Simulation summary

* (0001)-oriented hexagonal sodium bismuthide surface (P6$_3$/mmc), 14.4 Å thick layer: DFT-r2SCAN E$_{vac}$ − E$_{CBM}$ 2.39 eV
* (11$\bar{2}$0)-oriented Si$_2$GeSn surface (R3m), hydrogen-terminated film, 4.1 Å thick: PBE+D3(BJ) E$_{vac}$ − E$_{CBM}$ 2.92 eV
* GeSiO4 (I41md), (110) surface, 4.3 Å film: PBE0 E$_{vac}$ − E$_{CBM}$ 4.57 eV
* (110)-oriented cubic indium(III) phosphide surface (F$\bar{4}$3m), 8.4 Å thick layer: HSE06@PBE E$_{vac}$ − E$_{CBM}$ 3.84 eV; vs experiment: electron affinity = 4.4 eV ((110) face, derived from the photoelectric threshold)